Simulation summary

When trimanganese silicide (space group Fm-3m) ((001) in-plane biaxial strain of +1%) is calculated with LDA, the V/N is 10 Å3/atom. As measured, unstrained Mn3Si (Fm-3m) has a volume of 11.67 Å³/atom (diffraction).